DFT (PBEsol) run on NbMoS4, free-standing 2D crystal, uniaxial strain of +2% in the sheet plane, transverse to the shortest primitive vector finished: density of states within about 0.2 eV of the Fermi energy = 0.474 states/eV per atom, strain-induced change in total energy = 3.944 meV atom⁻¹, uniaxial membrane stress (negative in compression) = 2.217 N/m
DFT-LDA run on TmAgGe [P-62m, hexagonal], (0001) biaxial strain, ε = -3% finished: density of states within about 0.2 eV of the Fermi energy = 3.859 states/eV per atom, degree of spin polarisation around E_F = -88.37 %, maximum site-projected spin moment = 1.367 μ_B, strain-induced change in total energy = 15.39 meV atom⁻¹, direction-averaged in-plane stress σ_ip (positive for tension) = -4.638 GPa [experiment: TmAgGe (P-62m): ordered moment = 6.3 μB (for Tm, give or take 0.1, at 2 K, by neutron diffraction, on a single crystal)]
r2SCAN meta-GGA run on CsCl-type CaTl [Pm-3m, cubic], +2.25% [001]/[110] shear strain finished: density of states within about 0.2 eV of the Fermi energy = 0.451 states/eV per atom, mean Fermi velocity ⟨v_F⟩ = 10.00 10⁵ m/s, strain-induced change in total energy = 1.473 meV atom⁻¹, shear stress component = 0.730 GPa
DFT (PBE) run on Li6CSe [P-6m2] finished: density of states within about 0.2 eV of the Fermi energy = 0.105 states/eV per atom
DFT (PBEsol) run on Ti2Mo3Ni [P3m1, trigonal], 2.5 GPa finished: density of states within about 0.2 eV of the Fermi energy = 1.146 states/eV per atom
r2SCAN meta-GGA run on L12 PtNi3 finished: density of states within about 0.2 eV of the Fermi energy = 1.242 states/eV per atom, mean Fermi velocity ⟨v_F⟩ = 2.932 10⁵ m/s, degree of spin polarisation around E_F = -75.34 %, maximum site-projected spin moment = 0.854 μ_B
SCAN run on MnCdO2 [P4/mmm] (remark: not the ground state) finished: density of states within about 0.2 eV of the Fermi energy = 0.053 states/eV per atom, degree of spin polarisation around E_F = 87.56 %, maximum site-projected spin moment = 4.578 μ_B
DFT-LDA run on Zr2InB [P6_3/mmc, hexagonal], +3% [11-20]/[1-100] shear strain finished: density of states within about 0.2 eV of the Fermi energy = 0.738 states/eV per atom, strain-induced change in total energy = 3.261 meV atom⁻¹, shear stress component = 1.776 GPa
DFT (PBE) run on LaInPb [I4_1md, tetragonal] finished: density of states within about 0.2 eV of the Fermi energy = 0.628 states/eV per atom
PBE+D3(BJ) run on Sb2Te [P4/nmm, tetragonal] finished: density of states within about 0.2 eV of the Fermi energy = 0.501 states/eV per atom
DFT (PBEsol) run on Ca2CrO4 [I4/mmm], +3% biaxial strain in the (001) plane, other dimensions held finished: density of states within about 0.2 eV of the Fermi energy = 0.447 states/eV per atom, degree of spin polarisation around E_F = 98.40 %, maximum site-projected spin moment = 1.761 μ_B
SCAN run on Te [C2/m, monoclinic] (remark: doubtful: the k-mesh, or the interpolation on it, may be too coarse) finished: density of states within about 0.2 eV of the Fermi energy = 0.422 states/eV per atom, mean Fermi velocity ⟨v_F⟩ = 7.562 10⁵ m/s